hafnium zirconium carbide (Hf2ZrC3) (space group No. 139), at the lattice parameters of Hf2TaC3 | r2SCAN | density of states within about 0.2 eV of the Fermi level: 0.115 states/eV per atom
TiPt2NiSi4 (space group Pm), -2% biaxial strain in the (010) plane | PBE | density of states within about 0.2 eV of the Fermi level: 0.544 states/eV per atom | energy relative to the unstrained cell: 6.886 meV/atom | mean in-plane stress, positive in tension: -3.902 GPa
B2 TiRu (space group No. 221) | PBEsol | density of states within about 0.2 eV of the Fermi level: 0.263 states/eV per atom | mean Fermi velocity: 6.617 10⁵ m/s
Ag-Pd-Sn compound Ag2PdSn (space group No. 6) | PBEsol | density of states within about 0.2 eV of the Fermi level: 0.388 states/eV per atom
manganese phosphide (space group No. 194) | PBEsol (remark: not the ground state; doubtful: it relaxed to a cell whose proportions differ from the given one's by over 8%) | density of states within about 0.2 eV of the Fermi level: 0.787 states/eV per atom | mean Fermi velocity: 3.217 10⁵ m/s | spin polarisation near the Fermi level: 7.62 % | largest spin moment on one atom: 1.210 μB; vs measured: MnP (Pnma): ordered moment = 1.29 μB (for Mn)
lanthanum tungsten arsenide (LaWAs3) (space group No. 167) | PBE (remark: doubtful) | density of states within about 0.2 eV of the Fermi level: 0.445 states/eV per atom
Ti-Mo compound TiMo (space group No. 166), under an applied pressure of 3 GPa | AM05 | density of states within about 0.2 eV of the Fermi level: 1.236 states/eV per atom | mean Fermi velocity: 4.337 10⁵ m/s
molybdenum mononitride (space group No. 194), ε = -4.5% along [0001], all other strain components zero | PBE | density of states within about 0.2 eV of the Fermi level: 0.382 states/eV per atom | uniaxial stress, positive in tension: -38.37 GPa
SrCaCu2Sb2 (space group P-3m1), -1% uniaxial strain along [0001] | PBE+D4 (remark: doubtful) | density of states within about 0.2 eV of the Fermi level: 0.063 states/eV per atom
Ta-Mo compound TaMo (space group No. 65) | PBEsol | density of states within about 0.2 eV of the Fermi level: 0.663 states/eV per atom | mean Fermi velocity: 7.006 10⁵ m/s | shear modulus (Hill average): 86.32 GPa | Young's modulus (Hill average): 231.5 GPa | Poisson's ratio (Hill average): 0.341 | longitudinal speed of sound in a polycrystal: 5.045 km/s
cubic perovskite LaNiO3, under an applied pressure of 2 GPa | PBEsol | density of states within about 0.2 eV of the Fermi level: 0.271 states/eV per atom
Pt2Pd4GeSi2 (space group No. 38) | PBE | density of states within about 0.2 eV of the Fermi level: 0.216 states/eV per atom
NbSnS2Se2 (space group No. 8), +5.4% shear, axes [010] and [100] | r2SCAN+rVV10 | density of states within about 0.2 eV of the Fermi level: 0.374 states/eV per atom
Ta3NbC4 (space group Pmm2), +1.5% uniaxial strain along [001], other dimensions held | r2SCAN | density of states within about 0.2 eV of the Fermi level: 0.819 states/eV per atom
Ti4C3N (space group R-3m), -3% biaxial strain in the (0001) plane | LAK | density of states within about 0.2 eV of the Fermi level: 0.205 states/eV per atom
gallium(II) sulfide (space group No. 194), initialized in the NiAs-type phase | PBE | density of states within about 0.2 eV of the Fermi level: 0.296 states/eV per atom | mean Fermi velocity: 7.610 10⁵ m/s